Simulation summary

Crystal & Space group & experimental value & Theory & Volume [Å³/atom] \\
\hline
RbAg₃S₂ & C2/m, monoclinic & volume = 23.08 Å³/atom (diffraction) & r2SCAN & 23.2 \\
BeTiN₂ & P6₃mc, hexagonal & - & r²SCANh & 8.8 \\
Rb2TlBiS3 & P-1 & - & r²SCAN+rVV10 & 32.3 \\
zircon-type ScVO4 & I41/amd & volume = 11.72 Å³/atom (diffraction) & r²SCAN+U & 11.7 \\
K3Ni6Ge2P4 & Cm & - & r2SCAN & 19.7 \\
C₄H₁₀TeS₂Br₄ & P1, triclinic & volume = 15.81 Å³/atom (120 K, diffraction) & r²SCAN+D4 & 16.1 \\
BaCr2P2 & I4/mmm & - & r²SCAN+rVV10 & 20.2 \\
Li₂Ni₃O₅ & C2/m, monoclinic & - & r2SCAN & 8.5 \\
Na(HF)₂F·H₂O & Cc, monoclinic & - & r²SCAN+rVV10 & 9.6 \\
Li₂BaGe & Pmmn, orthorhombic & - & r2SCAN & 25.1 \\
Sr₂SnTe₃ & P3̄m1, trigonal & - & r²SCAN+rVV10 & 35.6 \\
Ca3WO6 & R-3 & Ca3WO6 (P21/c): volume = 12.91 Å³/atom (diffraction) & r²SCAN+U & 13.9 \\
DyHTe & P6̄m2, hexagonal & - & PBE & 19.5 \\
PbYCuSe₃ & Cmcm, orthorhombic & - & r2SCAN & 24.3 \\
silver(II) oxide (AgO) & P6₃/mmc, hexagonal & AgO (C2/c): volume = 13.33 Å³/atom (diffraction) & PBE & 12.9 \\
CuNbCl6 & R3 & - & r²SCAN+rVV10 & 23.9 \\
NaAuSc₂O₄ & P3̄m1, trigonal & - & r2SCAN & 12.7 \\
Eu₃TlO & Pm3̄m, cubic & - & r2SCAN & 25.6 \\
Ac₂Mg₃P₄ & P6̄m2, hexagonal & - & r²SCANh & 26.1 \\
Cu₃Mn₃O₈ & C2/m, monoclinic & - & r2SCAN & 10.1 \\
LaCuSe₂ & P2₁/c, monoclinic & volume = 23.06 Å³/atom (diffraction) & r²SCAN+rVV10 & 22.9 \\
Fr2PdBr4 & Cmce & - & r²SCAN+rVV10 & 37.1 \\
La2CBr2 & P-3m1 & - & r²SCAN+rVV10 & 28.2 \\
LaMnAl & P4/nmm, tetragonal & - & r2SCAN & 24.8 \\
KHgCd & Imm2, orthorhombic & - & r2SCAN & 31.1 \\
orthorhombic silicon diarsenide & - & SiAs2 (Pa-3): volume = 18.21 Å³/atom (diffraction) & r²SCAN+rVV10 & 23.3 \\
CoSeO₃·H₂O & P1̄, triclinic & - & r²SCAN+U & 13.1 \\
CaRe₂B₂ & I4/mmm, tetragonal & - & PBE & 16.7 \\
Ag₃AsSe₄ & I4̄3m, cubic & - & r2SCAN & 22.6 \\
LiCaAs & P-62m & - & r2SCAN & 20.9 \\
RbBi2AuO4 & C2 & - & HSE06 & 25.3 \\
Sc₂PbN & P6₃/mmc, hexagonal & - & r2SCAN & 17.5 \\